Calculated properties

1. Na3Ni2TaO6 (#12): r2SCAN+U+rVV10, without spin-orbit coupling, averaged at 300 K, over all directions ⟨m_h*⟩ 2.60 mₑ
2. AgSbO3 (#34): r2SCAN atomic volume 14 Å3/atom [experimental value: AgSbO3 (Fd-3m): volume = 13.44 Å³/atom (298 K, diffraction)]
3. MgSi2O5 (Pbam): r2SCAN atomic volume 11 Å3/atom
4. CsBa2Pu2O6F (#63): r2SCAN+rVV10 atomic volume 18 Å3/atom
5. (101) Y5Ni10Al2 surface (#44), spin-restricted: r2SCAN surface energy γ 1.6 J/m²
6. Na3Ba4AgTe3SeF4 (Cm), (010) surface: r2SCAN+rVV10 surface energy γ 0.8 J/m²
7. LiC32O4N2H33 (#1): r2SCAN+D4 K_0 15 GPa
8. W2MoCl6 (#64): r2SCAN+rVV10 atomic volume 25 Å3/atom
9. ScCo2B2 (#139): r2SCAN K_0 185 GPa
10. NbFeSb (#62): r2SCAN ΔE for the lowest-energy site swap of two unlike atoms 1.16 eV
11. Sr2La2Bi3 (R-3m): r2SCAN+rVV10 (remark: the magnetic order is undecided) largest site-resolved magnetic moment 0.05 Bohr magnetons, magnetization 0.04 T, magnitude of the spin polarization at the Fermi level 74 %
12. Ti18O17N13 (Amm2), (010) surface: r2SCAN surface energy γ 1.0 J/m²